{"formula": "HfNb2O8Ti", "sg": "No. 21", "xc": "r²SCAN", "largest atomic spin magnetic moment [μB]": 0.544}
{"formula": "GeN4Si2", "sg": "No. 122", "xc": "SevenNet-0 (machine-learned potential)", "average volume per atom [A^3/atom]": 10.3}
{"formula": "AgAlSeTe", "sg": "No. 9", "case": "(001)-plane biaxial strain: -3.6%", "xc": "HSE06@PBE", "calculated energy gap [eV]": 2.00}
{"formula": "In3PAs2", "sg": "P3m1", "case": "+1% uniaxial strain along [0001]", "xc": "GFN1-xTB (tight binding)", "remark": "without LO-TO splitting", "highest optical phonon frequency at Γ [cm^-1]": 328}
{"formula": "ordered Hf0.5Ti0.5N", "sg": "No. 123", "xc": "PBE", "bulk modulus B0 [GPa]": 269}
{"formula": "PtS2Se4Ti2", "sg": "No. 156", "xc": "rev-vdW-DF2", "electronic density of states near the Fermi level (within about 0.2 eV) [states/eV per atom]": 0.259}
{"formula": "orthorhombic ZnSb", "sg": "Pbca", "case": "-2% uniaxial strain along [100]", "xc": "r²SCAN", "a-axis lattice constant [Å]": 6.093, "cell length b [Å]": 7.772, "c lattice constant [Å]": 8.179, "calculated density [g/cc]": 6.419, "avg. NN distance rNN [Å]": 2.664, "shortest center-to-vertex distance in the Zn coordination polyhedron [Å]": 2.664, "experiment": "ZnSb (Pbca): a = 6.218, b = 7.741, c = 8.115 Å (diffraction, on the paper's own axes); unstrained ZnSb (Pbca): density = 6.383 g/cm³"}
{"formula": "AlGaIn2Se6", "sg": "No. 187", "xc": "LDA", "average volume per atom [A^3/atom]": 23.7}
{"formula": "NiRuSi4", "sg": "No. 123", "xc": "r²SCAN", "average volume per atom [A^3/atom]": 13.9}
{"formula": "ordered Sn0.125Ge0.125Si0.75", "sg": "No. 160", "case": "(0001) in-plane biaxial strain of +3.6%, no out-of-plane cell relaxation", "xc": "B3PW91", "remark": "doubtful: the step to a band edge, which was taken from another method's bands, may not hold here", "calculated energy gap [eV]": 0.96}
{"formula": "ordered In0.5Ga0.5N", "sg": "No. 156", "xc": "PET-MAD-S 1.6 (machine-learned potential)", "average volume per atom [A^3/atom]": 13.4}
{"formula": "ordered In0.5Al0.5Sb", "sg": "No. 115", "case": "shear strain of +3% between the [001] and [110] directions", "xc": "PET-MAD-S 1.6 (machine-learned potential)", "remark": "without LO-TO splitting", "highest optical phonon frequency at Γ [cm^-1]": 308}
{"formula": "ClNi3PSb2", "sg": "No. 5", "case": "ε_[001] = -3%, uniaxial", "xc": "PBEsol", "average volume per atom [A^3/atom]": 16.4}
{"formula": "Pt2Ru", "sg": "No. 71", "xc": "PBE", "average volume per atom [A^3/atom]": 15.0}
{"formula": "Hg3SSe3Zn", "sg": "No. 160", "xc": "PET-OMat-S (machine-learned potential)", "c44 [GPa]": 14.14, "ν (Hill average)": 0.336, "longitudinal wave velocity of the polycrystalline aggregate [km/s]": 3.122, "shear sound speed (polycrystalline) [km/s]": 1.553, "Debye temperature from elastic constants [K]": 171.1}
{"formula": "ordered Ge0.5Si0.5O2", "sg": "No. 5", "case": "ε_[100] = -1.2%, uniaxial", "xc": "PBE", "a-axis lattice constant [Å]": 8.901, "cell length b [Å]": 5.112, "c lattice constant [Å]": 8.526, "calculated density [g/cc]": 2.820, "avg. NN distance rNN [Å]": 1.683, "shortest center-to-vertex distance in the O coordination polyhedron [Å]": 1.624}
{"formula": "zinc-blende AsGa", "case": "ε_[110] = +1.5%, uniaxial", "xc": "MACE-MPA-0 (machine-learned potential)", "lowest zone-centre optic mode frequency (negative when imaginary) [cm^-1]": 244.0}
{"formula": "ordered KCl0.5Br0.5", "sg": "No. 166", "case": "ε_[11-20] = -1.5%, uniaxial", "xc": "vdW-DF-cx", "lowest zone-centre optic mode frequency (negative when imaginary) [cm^-1]": 88.04}
{"formula": "CaZn2Sb2", "sg": "P-3m1", "xc": "PBEsol", "formation energy from the elements [eV/atom]": -0.43}
{"formula": "MgZnO2", "sg": "P3m1", "case": "-3.6% biaxial strain in the (0001) plane", "xc": "PET-OMat-S (machine-learned potential)", "average volume per atom [A^3/atom]": 11.7}
{"formula": "TiSi", "sg": "Fm-3m", "xc": "LDA", "average volume per atom [A^3/atom]": 15.5}
{"formula": "TiCoCuNi", "sg": "P4mm", "xc": "PBEsol", "largest atomic spin magnetic moment [μB]": 0.375, "direction-averaged ωp [eV]": 2.322, "basal-plane Drude plasma energy ħω_p [eV]": 2.438, "Drude plasma frequency for light polarized along c [eV]": 2.070, "direction-averaged ρλ [10⁻¹⁶ Ω m²]": 21.27, "ρλ perpendicular to the c-axis [10⁻¹⁶ Ω m²]": 17.82}
{"formula": "ordered W0.5Mo0.5Ru3", "sg": "No. 187", "case": "(11-20)-plane biaxial strain: -3%", "xc": "MACE-MPA-0 (machine-learned potential)", "E(ε) − E(0) [meV per atom]": 55.20, "⟨σ∥⟩ (tension positive) [GPa]": -20.60}
{"formula": "S5SeSn6", "sg": "No. 38", "case": "(001) in-plane biaxial strain of -3%, no out-of-plane cell relaxation", "xc": "LDA", "E(ε) − E(0) [meV per atom]": 21.03, "⟨σ∥⟩ (tension positive) [GPa]": -5.031}
{"formula": "α-cristobalite SiO2", "sg": "P41212", "xc": "PBE", "remark": "without LO-TO splitting", "highest optical phonon frequency at Γ [cm^-1]": 1129, "experiment": "highest zone-centre phonon = 1196 cm⁻¹ (powder, infrared spectroscopy)"}
{"formula": "BiCuOTe", "sg": "No. 129", "xc": "PBE", "average volume per atom [A^3/atom]": 20.2}
{"formula": "ordered Ge0.5Si0.5S2", "sg": "No. 82", "case": "uniaxially strained by +3% along [001], zero transverse strain", "xc": "PBE0@PBE", "calculated minimum direct band gap [eV]": 4.304}
{"formula": "LiNbO3-type MnO3Sn", "case": "(0001)-plane biaxial strain: -4.5%", "xc": "PBE", "average volume per atom [A^3/atom]": 11.8, "experiment": "unstrained MnO3Sn (R-3): volume = 12.02 Å³/atom (diffraction)"}
{"formula": "fluorite-type CoSi2", "sg": "Fm-3m", "xc": "LDA", "average volume per atom [A^3/atom]": 12.3, "experiment": "volume = 12.87 Å³/atom (diffraction)"}
{"formula": "ordered Cd0.75Hg0.25Se", "sg": "No. 156", "xc": "PBEsol", "remark": "doubtful: the gap is so narrow that the bands may be crossed or inverted", "calculated minimum direct band gap [eV]": 0.022}
{"formula": "C5GeSi6", "sg": "No. 156", "xc": "rev-vdW-DF2", "average volume per atom [A^3/atom]": 12.2}
{"formula": "AsBaFZn", "sg": "No. 129", "xc": "vdW-DF-cx", "formation energy from the elements [eV/atom]": -2.05}